Calculated properties

AlTe (Fm-3m)
functional: PBEsol
average volume per atom: 24 A^3/atom

MgPdInSn (P3m1)
functional: SOGGA
average volume per atom: 22 A^3/atom

Ti3Mo2Si2C7 (R3m)
functional: HSE12
average volume per atom: 12 A^3/atom

AgTi4SnC2 (P-6m2)
functional: r²SCAN
average volume per atom: 15 A^3/atom

Sc4MgAg (P4/mmm)
functional: r²SCAN
average volume per atom: 23 A^3/atom

KCN (Pnma)
functional: PBEsol
average volume per atom: 38 A^3/atom

Pb4Cd2Se5Te (P-3m1), (0001)-plane biaxial strain: +1.5%
functional: WC
average volume per atom: 27 A^3/atom

WZnAl2 (I-4m2)
functional: HISS
average volume per atom: 14 A^3/atom

Ag2Al2STeSe2 (C2), (001)-plane biaxial strain: -1%
functional: PET-OMAD-S (machine-learned potential)
average volume per atom: 24 A^3/atom

TaIrSn (F-43m)
functional: rev-vdW-DF2
average volume per atom: 20 A^3/atom

GaBP2 (P3m1), +3% biaxial strain in the (0001) plane
functional: r²SCAN
average volume per atom: 17 A^3/atom

Al5P2AsBi2 (I-4m2)
functional: PBEsol
average volume per atom: 25 A^3/atom

In5PAs2Sb2 (C2/m)
functional: PET-OMat-S (machine-learned potential)
average volume per atom: 25 A^3/atom

PbCl2 (P21/m), (100)-plane biaxial strain: +1.5%
functional: SevenNet-l3i5 (machine-learned potential)
average volume per atom: 31 A^3/atom
expt.: unstrained PbCl2 (Pnma): volume = 25.91 Å³/atom (diffraction)

PbSn3Te2Se2 (Cmmm)
functional: revTPSS
average volume per atom: 30 A^3/atom

Y6Al2C (Fm-3m)
functional: r²SCAN
average volume per atom: 25 A^3/atom

GaSbTeO6 (P312)
functional: PBEsol
average volume per atom: 15 A^3/atom

VGaRu2 (P4/mmm)
functional: HSE12s
average volume per atom: 13 A^3/atom

HfSeS (P3m1), (1+1) SL
functional: rev-vdW-DF2
average volume per atom: 23 A^3/atom

RuCoNiAl3 (P4mm), (110)-plane biaxial strain: +1%
functional: rMS-RPBEl
average volume per atom: 12 A^3/atom

K2NbRuO6 (Fm-3m)
functional: MACE-MPA-0 (machine-learned potential)
average volume per atom: 13 A^3/atom

Ba3SiSe5 (I4/mcm)
functional: r²SCAN
average volume per atom: 31 A^3/atom

calcite-type MgCO3, 15 GPa
functional: r2SCAN+D4
average volume per atom: 8 A^3/atom
expt.: MgCO3 (R-3c) at ambient pressure: volume = 9.30 Å³/atom (diffraction)

Li3MgLa2Pd4 (C222)
functional: optB88-vdW
average volume per atom: 20 A^3/atom

MgSn5Te6 (C2/m)
functional: PET-OMat-S (machine-learned potential)
average volume per atom: 32 A^3/atom

SrPtCuZn (R3m)
functional: PET-OMat-S (machine-learned potential)
average volume per atom: 22 A^3/atom

hexagonal Li3P
functional: vdW-DF-cx
average volume per atom: 15 A^3/atom
expt.: volume = 14.63 Å³/atom (167 K, diffraction)

MgHfNiPd (Cmm2)
functional: r2SCAN+rVV10
average volume per atom: 16 A^3/atom

CdZn2SeTe2 (P3m1)
functional: PBEsol+D3
average volume per atom: 27 A^3/atom

PtAu2In (P4/mmm)
functional: LDA
average volume per atom: 17 A^3/atom

Cu2In (Cmcm), 2 GPa
functional: PET-MAD-S 1.6 (machine-learned potential)
average volume per atom: 15 A^3/atom

TiNi3 (Fmmm)
functional: vdW-DF3-opt2
average volume per atom: 11 A^3/atom
expt.: TiNi3 (P63/mmc): volume = 11.67 Å³/atom (diffraction)